## ordered Mg0.5Zn0.5Se (space group R3m)
r2SCAN+rVV10 results
V/N: 24.2 Å3/atom

## Bi2 Se6 Sn3 (space group R-3m)
r2SCAN+rVV10 results
V/N: 27.9 Å3/atom

## I1 Sb1 Se1 (space group Pnma)
r2SCAN+rVV10 results
V/N: 32.0 Å3/atom
experiment: volume 31.15 Å³/atom (diffraction)

## B1 Hf5 N4 (space group I4/m)
DFT (r2SCAN) results
V/N: 12.0 Å3/atom

## β-CdP2 (space group P43212)
DFT (r2SCAN) results
V/N: 23.4 Å3/atom
experiment: volume 23.04 Å³/atom (diffraction)

## O15 Pb5 Ti1 Zr4 (space group Cm)
DFT (r2SCAN) results
V/N: 14.4 Å3/atom

## Ba1 Cu1 La1 S1 Te2 (space group Cmcm)
r2SCAN+rVV10 results
V/N: 29.5 Å3/atom

## Bi2 Ge2 Te5 (space group R3m)
r2SCAN+rVV10 results
V/N: 31.7 Å3/atom

## Ni1 O4 Se1 (space group Cmcm)
r2SCAN+U results
V/N: 11.7 Å3/atom
experiment: volume 11.58 Å³/atom (diffraction)

## Ba3 O9 W1 Y2 (space group P-3m1)
DFT (r2SCAN) results
V/N: 15.5 Å3/atom

## BaGe(AsO4)2 (space group C2/m)
DFT (r2SCAN) results
V/N: 14.0 Å3/atom

## huntite-type ErFe3(BO3)4 (space group R32)
r2SCAN+U results
V/N: 9.9 Å3/atom
experiment: volume 10.03 Å³/atom (296 K, diffraction)